GaIrLa in P4/nmm, no. 129 by GGA-PBE => volume per atom 23 Å³/atom
BLiO₂ in Pna2₁, no. 33 by r²SCAN => net spin moment 0.0 Bohr magnetons per atom
CrMoO₇Sr in C2/m, no. 12 by r²SCAN => calculated density 3.41 g/cm3, energy relative to the most stable decomposition products 44 meV/atom, atomization energy per atom 5.39 eV atom⁻¹
LiTi3C2 in P63/mmc by r²SCAN => volume per atom 14 Å³/atom
MnNi₂Sb₂V in R3m, no. 160 by r2SCAN+rVV10 => volume per atom 17 Å³/atom
Ba₂O₆ScU in Fm3̄m, no. 225, pH: 7 by a Pourbaix diagram (r2SCAN+U, with tabulated energies of ions and oxides) => Gibbs free energy relative to the stable Pourbaix phases at 1.23 V and pH 7 0.27 eV atom⁻¹, atomic fraction lost to dissolution or gas evolution at pH 7 and 1.23 V (excluding O and H) 50 %
F₃NaO₂Tl₂ in R3̄m, no. 166 by r2SCAN+rVV10 => calculated density 6.74 g/cm3, energy relative to the most stable decomposition products 156 meV/atom, atomization energy per atom 3.46 eV atom⁻¹
Au₂NaP in P4/nmm, no. 129 by HSEsol => formation energy from the elements -0.3 eV atom⁻¹
C₂ScW in P6₃/mmc, no. 194 by GGA-PBE => formation energy from the elements -0.4 eV atom⁻¹
CsO₆PS in P2₁, no. 4 by HSE => calculated band-gap energy 7.0 eV
LuBiO2I2 in P4mm by r2SCAN+rVV10 => calculated density 7.88 g/cm3, energy relative to the most stable decomposition products 62 meV/atom, atomization energy per atom 4.64 eV atom⁻¹
PReRuSi in P2₁, no. 4 by r²SCAN => net spin moment 0.0 Bohr magnetons per atom